Calculated properties

According to MACE-MPA-0 (machine-learned potential), ZnMnSeTe (space group Pm, No. 6) has a Voigt–Reuss–Hill shear modulus of 23.34 GPa, an E_VRH of 61.71 GPa, a largest normal-mode wavenumber at the simulation cell's Brillouin-zone center of 167.8 cm⁻¹, a ν_H of 0.322, a polycrystalline longitudinal elastic wave velocity v_l of 3.793 km s⁻¹ and a S-wave velocity of the polycrystalline material of 1.943 km s⁻¹.

At the MACE-MPA-0 (machine-learned potential) level, Nb3MoSi4 (space group Pm, No. 6) shows a Voigt–Reuss–Hill shear modulus of 80.56 GPa and an E_VRH of 212.2 GPa.

According to r2SCAN+D3(BJ), InGaAs2 (space group P3m1, No. 156) has a Voigt–Reuss–Hill shear modulus of 34.99 GPa, an E_VRH of 88.79 GPa, an elastic stiffness c11 of 113.3 GPa, an elastic stiffness c12 of 43.84 GPa, an elastic stiffness c13 of 31.42 GPa and an elastic stiffness c33 of 136.4 GPa.

According to PET-OMat-S (machine-learned potential), MnFePtNi9 (space group Amm2, No. 38) has a Voigt–Reuss–Hill shear modulus of 87.31 GPa, an E_VRH of 226.8 GPa, a ν_H of 0.299, a polycrystalline longitudinal elastic wave velocity v_l of 5.505 km s⁻¹, a S-wave velocity of the polycrystalline material of 2.948 km s⁻¹ and a Debye temperature from elastic constants of 434.4 K.

At the SevenNet-0 (machine-learned potential) level, Pd2Fe3 (space group I4/mmm, No. 139) shows a Voigt–Reuss–Hill shear modulus of 96.27 GPa, an E_VRH of 255.8 GPa, an elastic stiffness c11 of 320.2 GPa, an elastic stiffness c12 of 211.8 GPa, an elastic stiffness c13 of 213.4 GPa and an elastic stiffness c33 of 320.9 GPa.

According to PET-MAD-S 1.6 (machine-learned potential), CrTiRu2O8 (space group P2/m, No. 10) has a Voigt–Reuss–Hill shear modulus of 121.2 GPa, an E_VRH of 312.0 GPa, a ν_H of 0.287, a polycrystalline longitudinal elastic wave velocity v_l of 8.297 km s⁻¹, a S-wave velocity of the polycrystalline material of 4.537 km s⁻¹ and a Debye temperature from elastic constants of 696.7 K.

According to SevenNet-l3i5 (machine-learned potential), IrNi5Cu2Al8 (space group Cmmm, No. 65) has a Voigt–Reuss–Hill shear modulus of 31.78 GPa, an E_VRH of 89.30 GPa, a ν_H of 0.405, a polycrystalline longitudinal elastic wave velocity v_l of 5.393 km s⁻¹, a S-wave velocity of the polycrystalline material of 2.156 km s⁻¹ and a Debye temperature from elastic constants of 312.6 K.

According to PET-OMat-S (machine-learned potential), Ru2GeSi (space group P21, No. 4) has a Voigt–Reuss–Hill shear modulus of 78.18 GPa and an E_VRH of 204.7 GPa.

At the PET-OMat-S (machine-learned potential) level, W2IrCu (space group Pmm2) shows a Voigt–Reuss–Hill shear modulus of 94.87 GPa, an E_VRH of 254.7 GPa, a ν_H of 0.342, a polycrystalline longitudinal elastic wave velocity v_l of 4.738 km s⁻¹, a S-wave velocity of the polycrystalline material of 2.321 km s⁻¹ and a Debye temperature from elastic constants of 316.8 K.

According to SevenNet-l3i5 (machine-learned potential), In2HfSiO7 (space group Cm, No. 8) has a Voigt–Reuss–Hill shear modulus of 39.85 GPa, an E_VRH of 106.8 GPa, a ν_H of 0.341, a polycrystalline longitudinal elastic wave velocity v_l of 5.279 km s⁻¹, a S-wave velocity of the polycrystalline material of 2.596 km s⁻¹ and a Debye temperature from elastic constants of 360.1 K.

At the SevenNet-0 (machine-learned potential) level, TiHfC2 (space group R3m, No. 160) shows a Voigt–Reuss–Hill shear modulus of 31.41 GPa, an E_VRH of 88.66 GPa, an elastic stiffness c11 of 215.5 GPa, an elastic stiffness c12 of 153.3 GPa, an elastic stiffness c13 of 144.1 GPa and an elastic stiffness c33 of 193.2 GPa.

According to MACE-MPA-0 (machine-learned potential), ScFe5 (space group P6/mmm, No. 191) has a Voigt–Reuss–Hill shear modulus of 79.57 GPa, an E_VRH of 196.7 GPa, an elastic stiffness c11 of 220.1 GPa, an elastic stiffness c12 of 67.70 GPa, an elastic stiffness c13 of 72.41 GPa and an elastic stiffness c33 of 255.1 GPa.

According to PET-MAD-S 1.6 (machine-learned potential), Zn6P3As (space group R-3m, No. 166) has a Voigt–Reuss–Hill shear modulus of 38.73 GPa, an E_VRH of 99.34 GPa, an elastic stiffness c11 of 134.9 GPa, an elastic stiffness c12 of 54.97 GPa, an elastic stiffness c13 of 42.48 GPa and an elastic stiffness c33 of 135.8 GPa.

At the SevenNet-0 (machine-learned potential) level, LuTbCr4 (space group F-43m, No. 216) shows a Voigt–Reuss–Hill shear modulus of 29.59 GPa, an E_VRH of 79.63 GPa, an elastic stiffness c11 of 125.8 GPa, an elastic stiffness c12 of 66.11 GPa, an elastic stiffness c44 of 29.41 GPa and a ν_H of 0.346.

According to SevenNet-l3i5 (machine-learned potential), Ba2ZrPbO6 (space group P4/mmm) has a Voigt–Reuss–Hill shear modulus of 73.28 GPa, an E_VRH of 184.2 GPa, a ν_H of 0.257, a polycrystalline longitudinal elastic wave velocity v_l of 5.663 km s⁻¹, a S-wave velocity of the polycrystalline material of 3.240 km s⁻¹ and a Debye temperature from elastic constants of 426.1 K.

At the GFN1-xTB (tight binding) level, PbSi4Ge5 (space group I-4m2, No. 119) shows a Voigt–Reuss–Hill shear modulus of 30.96 GPa, an E_VRH of 80.80 GPa, an elastic stiffness c11 of 116.1 GPa, an elastic stiffness c12 of 36.28 GPa and an elastic stiffness c13 of 53.99 GPa.

When Ti (P6/mmm) is measured, the shear modulus is 60 GPa (polycrystal, resonant ultrasound), the Young's modulus is 152 GPa (polycrystal, resonant ultrasound), the C11 is 178.9 GPa (300 K, measured polycrystal stiffness), the C12 is 90.2 GPa (300 K, measured polycrystal stiffness), the C13 is 60.8 GPa (300 K, measured polycrystal stiffness) and the C33 is 228.4 GPa (300 K, measured polycrystal stiffness). According to PET-OMat-S (machine-learned potential), omega-phase titanium has a Voigt–Reuss–Hill shear modulus of 62.95 GPa, an E_VRH of 157.6 GPa, an elastic stiffness c11 of 203.0 GPa, an elastic stiffness c12 of 85.95 GPa, an elastic stiffness c13 of 29.14 GPa and an elastic stiffness c33 of 259.4 GPa.

According to PBEsol, K2TaVO6 (space group Fm-3m, No. 225) has a Voigt–Reuss–Hill shear modulus of 114.7 GPa, an E_VRH of 287.6 GPa, an elastic stiffness c11 of 354.2 GPa, an elastic stiffness c12 of 115.6 GPa and an elastic stiffness c44 of 111.7 GPa.

At the SevenNet-l3i5 (machine-learned potential) level, KNa2AsO4 (space group I-42m, No. 121) shows a Voigt–Reuss–Hill shear modulus of 18.85 GPa, an E_VRH of 48.92 GPa, an elastic stiffness c11 of 90.36 GPa, an elastic stiffness c12 of 23.22 GPa, an elastic stiffness c13 of 32.69 GPa and an elastic stiffness c33 of 37.44 GPa.

At the PET-OMAD-S (machine-learned potential) level, YScAlN3 (space group Cm, No. 8) shows a Voigt–Reuss–Hill shear modulus of 115.0 GPa, an E_VRH of 288.1 GPa, a ν_H of 0.253, a polycrystalline longitudinal elastic wave velocity v_l of 8.345 km s⁻¹, a S-wave velocity of the polycrystalline material of 4.800 km s⁻¹ and a Debye temperature from elastic constants of 708.3 K.

According to PET-OMat-S (machine-learned potential), Cd4SnSe5 (space group I4/mmm, No. 139) has a Voigt–Reuss–Hill shear modulus of 27.04 GPa, an E_VRH of 69.67 GPa, an elastic stiffness c11 of 87.73 GPa, an elastic stiffness c12 of 41.55 GPa, an elastic stiffness c13 of 33.72 GPa and an elastic stiffness c33 of 100.7 GPa.

At the MACE-MPA-0 (machine-learned potential) level, HfNb2CN2 (space group P-3m1, No. 164) shows a Voigt–Reuss–Hill shear modulus of 122.0 GPa, an E_VRH of 317.8 GPa, an elastic stiffness c11 of 420.8 GPa, an elastic stiffness c12 of 185.7 GPa, an elastic stiffness c13 of 202.6 GPa and an elastic stiffness c33 of 386.8 GPa.

At the optB88-vdW level, Ge3BrI5 (space group P3m1, No. 156) shows a Voigt–Reuss–Hill shear modulus of 8.60 GPa, an E_VRH of 22.20 GPa, an elastic stiffness c11 of 38.34 GPa, an elastic stiffness c12 of 12.85 GPa and an elastic stiffness c13 of 9.39 GPa.

At the PBEsol level, MgCl2 (space group Pnnm) shows a Voigt–Reuss–Hill shear modulus of 22.17 GPa, an E_VRH of 55.41 GPa, a polycrystalline longitudinal elastic wave velocity v_l of 5.188 km s⁻¹, a S-wave velocity of the polycrystalline material of 2.996 km s⁻¹ and a Debye temperature from elastic constants of 357.0 K.

According to PET-MAD-S 1.6 (machine-learned potential), SeMoO6 (space group P4/mmm) has a Voigt–Reuss–Hill shear modulus of 129.8 GPa, an E_VRH of 308.8 GPa, an elastic stiffness c11 of 497.9 GPa, an elastic stiffness c12 of 14.92 GPa, an elastic stiffness c13 of -2.00 GPa and an elastic stiffness c33 of 476.4 GPa.

At the PET-OMat-S (machine-learned potential) level, MgCdCu2O4 (space group Pm, No. 6) shows a Voigt–Reuss–Hill shear modulus of 21.28 GPa and an E_VRH of 59.71 GPa.

Experimentally, Ag2Te (P21/c) has a Debye temperature of 150 K (α, monoclinic, 80 K). At the LDA level, β-silver telluride shows a Voigt–Reuss–Hill shear modulus of 19.85 GPa, an E_VRH of 54.95 GPa, a ν_H of 0.384, a polycrystalline longitudinal elastic wave velocity v_l of 3.454 km s⁻¹, a S-wave velocity of the polycrystalline material of 1.500 km s⁻¹ and a Debye temperature from elastic constants of 181.3 K.

At the PET-OMat-S (machine-learned potential) level, Mg4As2Te (space group P-6m2) shows a Voigt–Reuss–Hill shear modulus of 9.47 GPa, an E_VRH of 26.13 GPa, an elastic stiffness c11 of 65.11 GPa, an elastic stiffness c12 of 39.12 GPa, an elastic stiffness c13 of 15.37 GPa and an elastic stiffness c33 of 60.07 GPa.

At the MACE-MPA-0 (machine-learned potential) level, Sc2OSeTe (space group P1, No. 1) shows a Voigt–Reuss–Hill shear modulus of 22.72 GPa, an E_VRH of 58.51 GPa, a largest normal-mode wavenumber at the simulation cell's Brillouin-zone center of 417.5 cm⁻¹, a ΔE relative to the R3m configuration of 13.50 meV per atom, a ν_H of 0.288 and a polycrystalline longitudinal elastic wave velocity v_l of 3.847 km s⁻¹.

According to SevenNet-0 (machine-learned potential), zinc-blende aluminum phosphide has a Voigt–Reuss–Hill shear modulus of 30.68 GPa, an E_VRH of 82.26 GPa, an elastic stiffness c11 of 114.3 GPa, an elastic stiffness c12 of 71.95 GPa, an elastic stiffness c44 of 39.36 GPa and a ν_H of 0.341.

According to MACE-MPA-0 (machine-learned potential), In2GeSiO7 (space group Cm) has a Voigt–Reuss–Hill shear modulus of 51.88 GPa, an E_VRH of 137.2 GPa, a ν_H of 0.323, a polycrystalline longitudinal elastic wave velocity v_l of 6.202 km s⁻¹, a S-wave velocity of the polycrystalline material of 3.172 km s⁻¹ and a Debye temperature from elastic constants of 450.5 K.

At the PET-OMat-S (machine-learned potential) level, ZrVN2 (space group Imm2, No. 44) shows a Voigt–Reuss–Hill shear modulus of 153.3 GPa, an E_VRH of 379.6 GPa, a ν_H of 0.238, a polycrystalline longitudinal elastic wave velocity v_l of 8.181 km s⁻¹, a S-wave velocity of the polycrystalline material of 4.794 km s⁻¹ and a Debye temperature from elastic constants of 720.5 K.